## tetragonal La2MoO6 (I-42m, tetragonal)
HSE06 results
volume: 16 Å³/atom
measured: volume 14.85 Å³/atom (diffraction)

## orthorhombic Sr3LaMn2O8 (Amm2, orthorhombic)
r²SCAN+U results
remark: the magnetic order is undecided
net magnetic moment: 0.5 μB/atom

## MgZrF6 (Cmcm)
r2SCAN results
formation energy: -3.9 eV/atom

## orthorhombic PdTaTe5 (Cmcm, orthorhombic)
PBE results
net magnetic moment: 0.0 μB/atom

## monoclinic Sr2BN2(N3) (C2/m, monoclinic)
DD-RSH-CAM with spin-orbit coupling results
computed band gap: 5.0 eV

## tetragonal Pr2FeAlO6 (I4/mmm, tetragonal)
r2SCAN results
volume: 11 Å³/atom

## hexagonal PuVH9 (P-6m2, hexagonal)
r2SCAN results
density: 6.77 g/cm³
cohesive energy: 2.73 eV/atom
states at Fermi level: 0.025 per eV per atom

## trigonal RbNaCu6S4 (P-3m1, trigonal)
DD-r²SCANH with spin-orbit coupling results
excess of the least direct gap over the band gap by DD-r2SCANH: 0.00 eV

## hexagonal RbZnP (P63/mmc, hexagonal)
LAK results
volume: 27 Å³/atom

## orthorhombic lead(II) tungstate (PbWO4) (Cmc21, orthorhombic)
r²SCANh results
computed band gap: 2.6 eV
measured: PbWO4 (scheelite, I41/a): band gap 3.9 eV

## tetragonal FeTi3N3 (P4/mmm, tetragonal)
r2SCAN results
formation energy: -1.6 eV/atom

## tetragonal Rb2MgCrCl6 (P4/mmm, tetragonal)
r²SCAN+U+rVV10 results
density: 3.11 g/cm³
energy above competing phases: 11 meV/atom
states at Fermi level: 0.09 per eV per atom

## Mg8O7(OH)2 (P-1)
r²SCAN+rVV10 results
formation energy: -2.7 eV/atom

## UO2Cl (Cmcm)
PBEsol results
computed band gap: 0.1 eV

## tetragonal Zr4NiCu (I422, tetragonal)
r2SCAN results
shear modulus: 16 GPa
Young's modulus: 45 GPa

## hexagonal Er2WOs3 (P63/mmc, hexagonal)
PBE results
density: 16.47 g/cm³
energy above competing phases: -25 meV/atom
states at Fermi level: 1.04 per eV per atom